Simulation summary

SnSSe (Cm), sheet, 2 layers; PBE+D3 (remark: doubtful); mean electron mass: 0.33 electron masses
PdCo3Fe4 (Im-3m, cubic); PBE; largest spin moment on one atom: 2.677 μB
PdSi (palladium monosilicide) (P4/nmm, tetragonal), (001)-oriented surface, thickness t = 15.1 Å; PBE (remark: doubtful); density of states within about 0.2 eV of the Fermi level: 0.219 states/eV per atom
MoWN2 (P6_3/mmc, hexagonal), (11-20)-oriented surface, thickness t = 7.2 Å; PBE; mean distance to the nearest neighbour: 2.108 Å; distance between the film's outermost nuclei: 5.592 Å; shortest distance between two atoms: 2.043 Å
GaIn3O6 (R3, rhombohedral), neutral vacancy on the In sublattice (V(In)) (site 3 of 3), 40 atoms per supercell; LDA; net spin moment of the cell: 3 μB; largest spin moment on one atom: 0.501 μB
β-tin monotelluride, (001)-oriented surface, thickness t = 6.3 Å; HSE06; electron affinity: 3.2 eV [experiment: SnTe (cubic, Fm-3m): electron affinity 4.5 eV (298 K)]
MoW3S5Te2Se (Pm, monoclinic); HSEsol (remark: doubtful: it includes the strain energy of another functional's geometry); energy of mixing from W3MoS5Se3 and W3MoS5Te3 in the Pm structure: 5.550 meV/atom
In5As3Sb2 (Imm2, orthorhombic), (100)-oriented surface, thickness t = 9.0 Å; PBE; mean distance to the nearest neighbour: 2.703 Å; distance between the film's outermost nuclei: 7.683 Å; shortest distance between two atoms: 2.655 Å
In2YGdO6 (Cm, monoclinic); PBEsol; largest spin moment on one atom: 6.877 μB
TaW (Cmmm), (100) surface, 4.8 Å film; PET-OMat-S (machine-learned potential); surface energy: 3.2 J/m²
CuO (copper(II) oxide) (P4_2/mmc, tetragonal); PBEsol; volume: 11 Å³ per atom [experiment: CuO (C2/c): volume 10.11 Å³/atom (diffraction)]
stishovite (SiO2) (P42/mnm), (110) surface, 5.9 Å film; PBEsol; mean distance to the nearest neighbour: 1.709 Å; distance between the film's outermost nuclei: 5.538 Å; shortest distance between two atoms: 1.672 Å
TiTaC2 (P4/mmm, tetragonal); AM05; density of states within about 0.2 eV of the Fermi level: 0.290 states/eV per atom; mean Fermi velocity: 7.094 10⁵ m/s
W2SSe3 (Pmc2_1, orthorhombic), two-dimensional crystal, number of layers: 2; optB88-vdW; hole mass (harmonic mean over directions): 1.215 m_e
SnPb3, (0001) surface slab, thickness ~11 Å, In replacing the outermost Pb atoms; PBEsol (remark: doubtful); density of states within about 0.2 eV of the Fermi level: 0.449 states/eV per atom
Ga3NAs2 (Imm2, orthorhombic), (100)-oriented surface, thickness t = 5.6 Å; PBEsol; theoretical band gap: 0.6 eV